{"compound": "rhombohedral Li₂SbNbO₆", "space_group": "R-3", "system": "-1% axial strain in the [11-20] direction", "method": "PW91", "remark": "doubtful: it includes the strain energy of another functional's geometry", "total energy per atom referenced to zero strain [meV atom⁻¹]": 2.225}
{"compound": "beta-cristobalite silica", "space_group": "I-42d", "system": "biaxial ε∥ = -0.5%, (001) plane", "experiment": "unstrained SiO2 (P3121): volume 12.58 Å³/atom (diffraction)", "method": "PBE", "atomic volume [A^3/atom]": 15.5}
{"compound": "monoclinic BaSnS₂", "space_group": "P2₁/c", "method": "PBE", "effective mass of electrons [m₀]": 0.36}
{"compound": "wurtzite AlN", "space_group": "P63mc", "system": "on the lattice of GaN", "experiment": "unstrained AlN (2H, P63mc): band gap 6.2 eV (direct)", "method": "LDA", "calculated band-gap energy [eV]": 3.27}
{"compound": "monoclinic Si₅GeN₈", "space_group": "Cc", "system": "biaxial ε∥ = +1%, (001) plane", "method": "r2SCAN", "calculated Eg^dir [eV]": 4.697}
{"compound": "orthorhombic OsTeSe", "space_group": "Pmn2₁", "method": "r2SCAN", "calculated band-gap energy [eV]": 0.74}
{"compound": "rhombohedral InAl₃O₆", "space_group": "R3", "method": "PBEsol", "a-axis lattice constant [angstrom]": 4.965, "c [angstrom]": 13.32, "theoretical density [g/cm^3]": 5.111, "average nearest-neighbor distance [angstrom]": 1.898}
{"compound": "monoclinic Pt₂SSe₃", "space_group": "P2/m", "method": "r2SCAN+rVV10", "remark": "doubtful: it includes the strain energy of another functional's geometry", "energy relative to the ordered P21/m structure [meV atom⁻¹]": 1.464}
{"compound": "orthorhombic InGaAsSb", "space_group": "Pmm2", "method": "PBE", "atomic volume [A^3/atom]": 29.7}
{"compound": "monoclinic Al₄PAs₃", "space_group": "Cm", "system": "biaxial ε∥ = -2.25%, (001) plane", "method": "MACE-MPA-0+D3(BJ) (machine-learned potential)", "atomic volume [A^3/atom]": 21.7}
{"compound": "monoclinic SnSi₃O₈", "space_group": "C2/m", "system": "biaxial ε∥ = +2%, (010) plane", "method": "rigid-ion Morse (force field)", "total energy per atom referenced to zero strain [meV atom⁻¹]": 9.465, "average in-plane stress (tensile positive) [GPa]": 7.829}
{"compound": "orthorhombic gallium phosphate", "space_group": "C222₁", "system": "+0.8% axial strain in the [010] direction", "method": "SevenNet-0 (machine-learned potential)", "total energy per atom referenced to zero strain [meV atom⁻¹]": 0.104, "uniaxial stress (tension positive) [GPa]": 0.273}